[r2SCAN] SbF3 (antimony(III) fluoride) (Cmcm, No. 63) (remark: doubtful: two programs disagree under PBEsol): atomic volume = 14.8 A^3/atom [experiment: SbF3 (Ama2): volume 16.76 Å³/atom (diffraction)]
[N12-SX] Sc3NbO (Pm-3m, No. 221): theoretical VBM–CBM gap = 0.00 eV
[rev-vdW-DF2] WMoS4 (P-6m2, No. 187), +3% biaxial strain in the (0001) plane: atomic volume = 18.9 A^3/atom
[MACE-MPA-0 (machine-learned potential)] HfTiTaN3 (I4mm, No. 107): atomic volume = 10.9 A^3/atom
[GW (G0W0@PBEsol)] InAl3P4 (R3m, No. 160), on the lattice of InAl3As4: theoretical smallest direct gap = 2.047 eV
[r2SCAN] stannite CCdTS (I-42m, No. 121): atomic volume = 21.2 A^3/atom
[r2SCAN+rVV10] SnCdTe2 (P3m1, No. 156), +3% biaxial strain in the (0001) plane, other dimensions held: lowest Γ-point phonon frequency excluding acoustic modes (imaginary reported as negative) = 15.65 cm-1
[r2SCAN] Cu3AsSe4 (P-43m, No. 215), at 1.5 GPa: lowest Γ-point phonon frequency excluding acoustic modes (imaginary reported as negative) = 59.97 cm-1
[r2SCAN] HfV3P2 (I4mm, No. 107), -1.5% biaxial strain in the (110) plane: lowest Γ-point phonon frequency excluding acoustic modes (imaginary reported as negative) = 121.2 cm-1
[HISS] Cd2SeTe (P3m1, No. 156): atomic volume = 31.6 A^3/atom
[r2SCAN+D3(BJ)] CaCu2InS4 (I-42m, No. 121): density of states N(E) averaged over approximately EF ± 0.2 eV = 0.296 states/eV per atom
[HISS] NbGe2 (niobium digermanide) (I4/mmm, No. 139): theoretical VBM–CBM gap = 0.00 eV [experiment: NbGe2 (phase not stated): band gap 0 eV (metallic, no gap)]